DFT results

In experiments on InP (F-43m) at ambient pressure, the volume is 25.03 Å³/atom (diffraction). With PBEsol, we obtain for wurtzite indium monophosphide (at 1 GPa) an average volume per atom of 24.9 Å³/atom. Experimentally, BaSi2 (P-3m1) has a volume of 25.20 Å³/atom (diffraction). With PET-OMAD-S (machine-learned potential), we obtain for cubic BaSi2 [P4132] an average volume per atom of 24.8 Å³/atom. With SevenNet-0 (machine-learned potential), we obtain for monoclinic Hf₂ZrTiN₄ (hafnium zirconium titanium nitride) [No. 12] an average volume per atom of 11.4 Å³/atom. With PET-OMat-S (machine-learned potential), we obtain for tetragonal intermetallic RbZn₂Al₂ [No. 139] (remark: doubtful: it relaxed to a cell whose proportions differ from the given one's by over 8%) an average volume per atom of 24.3 Å³/atom. Calculations on monoclinic intermetallic Fe₃Co₃PtNi₅ [No. 6] with PBEsol yield an average volume per atom of 11.0 Å³/atom. With optB88-vdW, we obtain for orthorhombic intermetallic Pt₂AgZn [No. 47] (+2% biaxial strain in the (100) plane) an average volume per atom of 16.1 Å³/atom. With PBEsol, we obtain for trigonal Ga₅AlSb₆ (gallium aluminum antimonide) [No. 156] an average volume per atom of 28.7 Å³/atom. With PBEsol, we obtain for hexagonal SiSn [No. 186] an average volume per atom of 26.9 Å³/atom. With PBEsol, we obtain for tetragonal SiGe₂N₄ [No. 122] (-0.5% biaxial strain in the (001) plane) an average volume per atom of 10.7 Å³/atom. Calculations on Ti5CN4 [C2/m] (-1% biaxial strain in the (001) plane) with GFN1-xTB (tight binding) yield an average volume per atom of 9.2 Å³/atom. With PET-MAD-S 1.6 (machine-learned potential), we obtain for ZrPtGe2 [Pmn21] (+3.6% biaxial strain in the (010) plane) an average volume per atom of 18.6 Å³/atom. With PET-OMat-S (machine-learned potential), we obtain for orthorhombic intermetallic Ni₂PdIn₃ [No. 65] an average volume per atom of 18.7 Å³/atom. Experimentally, Al (Fm-3m) has a volume of 16.41 Å³/atom (diffraction). With PBE+D3(BJ), we obtain for cubic Al (aluminium) [No. 225] an average volume per atom of 15.7 Å³/atom. Calculations on tetragonal K₂BiNbO₆ (potassium bismuth niobium oxide) [No. 123] with PET-OMat-S (machine-learned potential) yield an average volume per atom of 14.4 Å³/atom. As measured, unstrained InAs (F-43m) has a volume of 27.79 Å³/atom (diffraction). With PET-OMat-S+D3(BJ) (machine-learned potential), we obtain for zinc blende indium monoarsenide (-1.5% uniaxial strain along [111]) an average volume per atom of 28.4 Å³/atom. With rigid-ion Morse (force field), we obtain for orthorhombic GeTi₃O₈ [No. 47] an average volume per atom of 10.2 Å³/atom.